How well do first-principles methods describe CaAu2F12 (P-4m2)?

Volume: calculated: r2SCAN+rVV10 15.59 Å³/atom | expt.: 14.15 Å³/atom (diffraction)